First-principles data

* TiWCAs (space group P63mc, no. 186): r2SCAN-L theoretical energy band gap 0.00 eV
* weberite strontium pyroantimonate: hybrid DFT (HSE06) theoretical energy band gap 3.41 eV; vs experiment: band gap 3.86 eV (powder, UV-vis diffuse reflectance)
* ordered Mg0.75Zn0.25O (space group P3m1, no. 156), uniaxially strained by +2% along [0001], zero transverse strain: hybrid DFT (HSE06) theoretical energy band gap 3.64 eV
* ZrCu2Zn (space group Fm-3m, no. 225): hybrid DFT (HSE06) theoretical energy band gap 0.00 eV
* rhombohedral perovskite potassium metaniobate, under +3% shear between [11-20] and [1-100]: WC theoretical energy band gap 2.18 eV
* Rb3RhH6 (space group Fm-3m, no. 225): DFT (r2SCAN) theoretical energy band gap 3.41 eV
* BeTe (beryllium telluride) (space group P42/mnm, no. 136): r2SCAN+D3(BJ) theoretical energy band gap 2.25 eV; vs experiment: BeTe (zinc blende, F-43m): band gap 2.8 eV (300 K, indirect, optical reflection)
* Ba4ZnIn (space group P4/mmm, no. 123): DFT (r2SCAN) theoretical energy band gap 0.00 eV
* BaBiO2Cl (space group I4mm, no. 107): WC theoretical energy band gap 1.46 eV; vs experiment: BaBiO2Cl (Cmcm): band gap 3.71 eV (powder, UV-vis diffuse reflectance)
* ordered Cs1.5K0.5Se (space group P-4m2, no. 115), lattice parameters set to Cs3KS2 values: DFT (r2SCAN) theoretical energy band gap 2.21 eV
* Cs2TeBr6 (cesium hexabromotellurate(IV)) (space group I4/mmm, no. 139): hybrid DFT (HSE06) theoretical energy band gap 2.82 eV; vs experiment: Cs2TeBr6 (Fm-3m): optical gap 2.68 eV (powder, UV-visible absorption)
* Cs2HgSiSe4 (space group I-4, no. 82), lattice parameters set to Cs2HgGeSe4 values: DD-r2SCANH theoretical energy band gap 2.80 eV